Computed values

r2SCAN+rVV10 run on Cd4TeSeS2 (No. 121) finished: cell volume per atom = 28.1 Å³ per atom
r2SCAN run on Bi3O3S (No. 148) finished: net magnetic moment μ = 0.00 Bohr magnetons per atom
HSE06 run on Al15NiGe16O48 (No. 5) finished: computed electronic band gap = 2.31 eV
r2SCAN run on Au3Cu (No. 139) finished: shear modulus G = 17 GPa, Young's modulus E = 50 GPa
r2SCAN run on MoSi2-type Al2Fe(001) surface finished: work function = 3.32 eV
r2SCAN run on NbHfSrNaO6 (No. 216) finished: electronic part of the relative permittivity at the r²SCAN level = 4.49
r2SCAN+rVV10 run on Pb2Pt (No. 140) finished: crystallographic density D_x = 14.43 g/cm^3, atomization energy per atom = 4.28 eV/atom, electronic DOS g(E_F) = 0.46 per eV per atom
G₀W₀@r2SCAN run on MoGa2O6 (No. 136) finished: computed minimum direct gap minus fundamental gap from G0W0, excluding exciton binding = 0.00 eV
r2SCAN+D4 run on La4Ir2Cl (R-3m) finished: B_0 = 37 GPa
HSE06 run on SnSr2O4 (No. 138) finished: computed min. direct gap = 4.56 eV, computed band gap with SOC = 4.57 eV [expt.: SnSr2O4 (Cmce): optical gap = 4.6 eV (roughly, at an unstated temperature, by optical absorption)]
r2SCAN+rVV10 run on In2BiSb (P-4m2) finished: elongation of the equilibrium crystal habit = 1.02, flatness of the crystal's equilibrium form = 1, mean specific surface energy of the Wulff polyhedron = 0.495 J/m2, E_form (5 nm NP) = 0.027 eV/atom, sphericity of the Wulff shape = 0.94
r2SCAN run on Pt2LaSrP2 (No. 194) finished: shear modulus G = 47 GPa, Young's modulus E = 121 GPa
r2SCAN+rVV10 run on Cs3P2(11-1) surface (No. 15) (remark: on (11−1), O next to Cs, H to Cs and P) finished: dissociation barrier of adsorbed H2O with the functional used in this calculation = 0.31 eV, transition-state energy for H2O dissociation with the trial's functional = -0.64 eV, final-state energy E_FS for H2O dissociation onto adjacent sites, with this calculation's XC functional = -1.24 eV
PBEsol run on ordered TiGe1.5Si0.5(113) surface (No. 51) finished: surface formation energy = 1.39 J/m2
r2SCAN+rVV10 run on ordered GeTe0.8Se0.2(112) surface (No. 139) (remark: perhaps lowered by a distortion) finished: surface formation energy = 0.33 J/m2
r2SCAN run on rhombohedral CrLaO3 finished: highest magnetic moment on any atom = 2.32 Bohr magnetons, magnetic polarization J = 0.00 T, ferromagnetic stabilization energy relative to the lowest competing magnetic order = -85 meV per magnetic atom [expt.: CrLaO3 (perovskite, Pnma): ordered moment = 2.8 μB (for Cr)]